Computed values

- InGa3Al3P7 in R3m: PET-OMAD-S (machine-learned potential) cell volume per atom 21.0 Å³ per atom
- TaRhZn2 in P4mm: r2SCAN meta-GGA cell volume per atom 14.8 Å³ per atom
- MgGa2SeS2Te in P1: SevenNet-0 (machine-learned potential) cell volume per atom 25.7 Å³ per atom
- CaB2ZrO6 in R-3c: WC cell volume per atom 11.4 Å³ per atom
- LiVTe2 in P63/mmc, (0001)-plane biaxial strain: +2%: MS2 cell volume per atom 21.5 Å³ per atom
- In2Al2P3As in Fmm2: GFN1-xTB (tight binding) cell volume per atom 23.7 Å³ per atom
- HfSeTe in P3m1: r²SCAN+D3(BJ) cell volume per atom 28.0 Å³ per atom
- AlB3P2Sb2 in Cmm2: r²SCAN-L cell volume per atom 17.1 Å³ per atom
- BaAgSO in Pmmm: r²SCAN-L cell volume per atom 22.1 Å³ per atom
- In2Ga2P3Sb in Cmm2: PET-OMat-S (machine-learned potential) cell volume per atom 25.8 Å³ per atom
- InGaSSe in C2/m: DFT-LDA (remark: doubtful: it relaxed to a cell whose proportions differ from the given one's by over 8%) cell volume per atom 22.5 Å³ per atom
- Ca2PtAu5Al4 in Cmmm: PET-OMAD-S (machine-learned potential) cell volume per atom 18.8 Å³ per atom
- MgCu2SiS2Se2 in C2: WC cell volume per atom 20.0 Å³ per atom
- GeSeSO8 in Cm: PBEsol+D3(BJ) cell volume per atom 13.3 Å³ per atom
- Co2PdAl3 in P-3m1: DFT (PBEsol) cell volume per atom 12.3 Å³ per atom
- CoAl in P213: EAM (force field) cell volume per atom 14.0 Å³ per atom
- Sn5Ge4Pb3 in Cm: HSE06 hybrid DFT cell volume per atom 32.2 Å³ per atom
- AuAg4 in Immm: r2SCAN meta-GGA cell volume per atom 17.3 Å³ per atom
- zinc-blende ZnS: DFT (PBEsol) cell volume per atom 19.2 Å³ per atom [observed: volume = 20.51 Å³/atom (diffraction)]
- AgCu5 in Cmmm: EAM (force field) cell volume per atom 13.0 Å³ per atom
- AuSbSe2 in R-3m: PET-OMat-S (machine-learned potential) cell volume per atom 23.6 Å³ per atom
- VTiRh6 in P4/mmm: r2SCAN meta-GGA cell volume per atom 13.7 Å³ per atom
- SrRhSn in P4/nmm: BEEF-vdW cell volume per atom 26.7 Å³ per atom
- CdLa3O in Pm-3m, +2% uniaxial strain along [110]: r2SCAN meta-GGA cell volume per atom 26.5 Å³ per atom
- MgMn5SSe5 in Cm: SevenNet-0 (machine-learned potential) (remark: not the ground state) cell volume per atom 19.9 Å³ per atom
- GaZn2SbSO5 in P1: DFT (PBEsol) cell volume per atom 12.2 Å³ per atom
- Be2Cd2SeTe3 in Amm2: DFT (PBEsol) cell volume per atom 26.2 Å³ per atom
- AgAl2AsSe2 in I-4m2: MS0 cell volume per atom 24.1 Å³ per atom
- CsBr in P63/mmc: mBEEF cell volume per atom 50.2 Å³ per atom
- RbSc2Cl7 in Cmmm, (001)-plane biaxial strain: -1.5%: DFT-LDA cell volume per atom 23.9 Å³ per atom
- SnPb3F4Br4 in Cm: rVV10 cell volume per atom 26.9 Å³ per atom
- Ga2Al2PN3 in Pmm2: r²SCAN+D3(BJ)-ATM cell volume per atom 12.7 Å³ per atom